First-principles data

* cubic LiCu3ZrTe4 [No. 215]: PBEsol lowest Γ-point phonon frequency excluding acoustic modes (imaginary reported as negative) 58.46 cm⁻¹, relative permittivity ε_r (electronic contribution, averaged over directions) 8.762, threshold energy for strong absorption (10 per micrometer) 1.978 eV, reflectance (589 nm) 40.11 %, index of refraction at 589 nm 4.288, extinction coefficient κ (λ = 589 nm) 0.822
* cubic NaNbO3: PET-OMat-S (machine-learned potential) volume 12.9 Å³/atom [expt.: volume = 12.24 Å³/atom (diffraction)]
* trigonal NaAgBaFeV2O8 [No. 156], +1% equibiaxial strain in (0001): HSE06 elastic strain energy 1.392 meV atom⁻¹, average in-plane normal stress (+ tensile, − compressive) 1.762 GPa
* monoclinic NbAs2 [No. 12], C2/m starting geometry: MACE-MPA-0 (machine-learned potential) volume 18.1 Å³/atom [expt.: volume = 18.01 Å³/atom (295 K, diffraction)]
* trigonal VTiMoS6 [No. 156], using the WTiMoS6 cell parameters: LDA DOS near E_F (about ±0.2 eV) 0.440 states/eV per atom, spin polarization near E_F -6.34 %, largest local spin magnetic moment μ_spin 0.148 μ_B
* trigonal Ba2SrAl2SnS9 [No. 164]: r²SCAN DOS near E_F (about ±0.4 eV) 0.507 states/eV per atom
* cubic Nb15In [No. 221]: PBEsol volume 17.7 Å³/atom
* trigonal W2SnS6 [No. 156], -2% equibiaxial strain in (0001): rev-vdW-DF2 DOS near E_F (about ±0.2 eV) 0.159 states/eV per atom, elastic strain energy 11.69 meV atom⁻¹, average in-plane normal stress (+ tensile, − compressive) -4.535 GPa